Within revPBE, ordered Hf₀.₅Zr₀.₅N (112̄0) (P6̄m2, #187) (d_slab = 4.7 Å) is found to have a calculated VBM–CBM gap of 0.0 eV. KRb₂Ti₃P₃Br₆ (P6̄2m, #189) was studied in r²SCAN, where its calculated VBM–CBM gap equals 0.0 eV. Experimentally, Cd0.75Hg0.25Te (alloy, F-43m) has an optical gap of 1.15 eV (film, electrodeposited as x = 0.72, annealed at 300 C with Hg loss, optical absorption). Cd3HgTe4 (P-43m) was studied in HSE06, where its calculated VBM–CBM gap equals 1.0 eV. As measured, LiNbO3 (R3c) has a band gap of 4.0 eV (trigonal). Within HSE06, ferroelectric LiNbO3 (R3c) is found to have a calculated VBM–CBM gap of 5.0 eV. When YInO3 (P63cm) is measured, the band gap is 3.8 eV (powder, diffuse reflectance edge). Within HSE06@PBE, YInO₃ (R32, #155) is found to have a calculated VBM–CBM gap of 4.2 eV. Na₃AsS₄ (001) (I4̄3m, #217) (d_slab = 17.5 Å) was studied in LDA, where its calculated VBM–CBM gap equals 1.5 eV. Sc₆YGaN₈ (P1̄, #2) was studied in PBEsol0, where its calculated VBM–CBM gap equals 2.0 eV. Within HSE06@PBE, AlB₂N₃ (010) (Cm, #8) (d_slab = 4.0 Å) is found to have a calculated VBM–CBM gap of 2.3 eV. Within PBE, BaSrPt2Sb6 (Amm2) is found to have a calculated VBM–CBM gap of 0.0 eV. Within HSE06@PBE, ordered Ge₀.₂₅Si₀.₇₅O₂ (P2/m, #10) is found to have a calculated VBM–CBM gap of 5.9 eV. GaAlAsN (Cm, #8) was studied in PBEsol, where its calculated VBM–CBM gap equals 1.2 eV. The (11-20) surface of CsICl2 (R-3m) (9.0 Å film) was studied in PBE+D3(BJ), where its calculated VBM–CBM gap equals 1.9 eV.